Q: What does PET-OMat-S (machine-learned potential) give for GaAl$_2$PN$_4$ (space group I$\bar{4}$2m)?
A: The formation energy from the elements is -0.58 eV per atom.

Q: What does revTPSS give for In2PSb (space group P-4m2)?
A: The cell volume per atom is 30.2 Å^3/atom.

Q: What does DFT (r2SCAN) give for SnSi7 (space group I-42m) (on the lattice of GeSi7)?
A: The avg. NN distance r$_{NN}$ is 2.336 Å and the average of the 4 shortest interatomic distances from the Sn site is 2.515 Å.

Measurements on SrS (Fm-3m) at ambient pressure find a band gap of 4.1 eV (298 K).
Task: estimate the DFT (PBEsol) result for B1 SrS (at 2 GPa).
Answer: calculated bandgap 2.19 eV

Q: What does DFT (r2SCAN) give for WC-type MoP (at 2 GPa)?
A: The room-temperature resistivity is 10.8 μΩ-cm.

Experiment gives KTaO3 (perovskite, Pm-3m) at ambient pressure an electron mass of 0.8 m_e (density-of-states, Seebeck coefficient).
Task: estimate the DFT (PBEsol) result for KTaO3 (space group Pm-3m) (at 10 GPa).
Answer: CBM effective mass 0.37 m0

Task: estimate the DFT (PBEsol) result for B3N2As (space group I-4m2).
Answer: cell volume per atom 8.1 Å^3/atom

Task: estimate the SCAN result for half-Heusler HfNiSn (space group F$\bar{4}$3m).
Answer: formation energy from the elements -0.77 eV per atom

Q: What does DFT (PBE) give for rock-salt ScN (space group Fm$\bar{3}$m) (at 3 GPa)?
A: The N(E) within ~0.2 eV of E$_F$ is 0.024 states/eV per atom.

Q: What does DFT (PBE) give for SrSn2Sb2 (space group P-3m1)?
A: The calculated bandgap is 0.00 eV.

When unstrained SnS2 (2H (also labelled 1T), trigonal berndtite, P-3m1) is measured, the C33 is 39 GPa (single crystal, 295 K, rho*v_L^2 from time-domain Brillouin scattering velocity).
Q: What does PBE+D3(BJ) give for 2H-SnS2 (space group P-3m1) (-0.5% biaxial strain in the (0001) plane)?
A: The elastic constant C$_{13}$ is 13.84 GPa, the elastic constant C$_{33}$ is 30.56 GPa, the elastic constant C$_{44}$ is 10.81 GPa, the E$_{strain}$ is 0.592 meV per atom and the Hill-averaged Poisson ratio is 0.238.

In the lab, SnO2 (P42/mnm) shows a thermal conductivity of 0.29 W/(cm K), a thermal conductivity of 55 W/(m K) (rutile, in the basal plane) and a thermal conductivity of 51.4 W/(m K) (tetragonal, single crystal, along c, 298 K, laser flash).
Q: What does DFT (PBEsol) give for rutile SnO2 (space group P42/mnm)?
A: The lowest zone-center optical phonon frequency (negative if imaginary) is 103.1 cm⁻¹, the isotropic average of the lattice thermal conductivity tensor at 300 K is 37.74 W/m-K, the κ$_{ph}$(300 K) perpendicular to the c axis is 31.86 W/m-K, the κ$_L$,c(300 K) is 49.50 W/m-K and the direction-averaged lattice contribution to the thermal conductivity at 300 K with every element isotopically pure is 39.77 W/m-K.

When unstrained Zr2N2S (P-3m1) is measured, the volume is 14.43 Å³/atom (diffraction).
Q: What does DFT (PBEsol) give for alpha-Zr$_2$N$_2$S (under biaxial strain of -1.5% in the (0001) plane)?
A: The cell volume per atom is 14.0 Å^3/atom.

Task: estimate the DFT (PBEsol) result for TiMoHfC (space group P63mc).
Answer: cell volume per atom 14.7 Å^3/atom

Task: estimate the DFT (PBE) result for ordered ZnS$_{0.5}$Te$_{0.5}$ (space group P3m1).
Answer: calculated minimum direct band gap 0.275 eV

In experiments on GeO2 (P42/mnm), the highest zone-centre phonon is 873 cm⁻¹ (rutile-type, 300 K, micro-Raman spectroscopy).
Q: What does PET-OMAD-S (machine-learned potential) give for rutile GeO$_2$ (space group P4$_2$/mnm) (remark: without LO-TO splitting)?
A: The highest optical phonon frequency at Γ is 809 cm⁻¹.